| Compound | Symmetry | observed | Method | Cell volume per atom [Å^3/atom] |
|---|---|---|---|---|
| Rb2Pt3USe6 | Fmmm | volume 27.03 Å³/atom (100 K, diffraction) | r2SCAN+rVV10 | 27.2 |
| Np2VCl8 | C2/m | - | r2SCAN+U+rVV10 | 25.2 |
| Tl3CaCu2F9 | P-3m1 | - | r²SCAN | 14.8 |
| Sc3ZrP4 | Cmmm | - | r²SCAN | 18.7 |
| Sr2Ni4GeP3 | P-4m2 | - | r²SCAN | 15.7 |
| C15H15N3O5 | P-1 | - | r2SCAN+rVV10 | 9.0 |
| Tl2VBr6 | C2/m | - | r2SCAN+U+rVV10 | 29.2 |
| GeSiON2 | Cm | - | r²SCAN | 12.7 |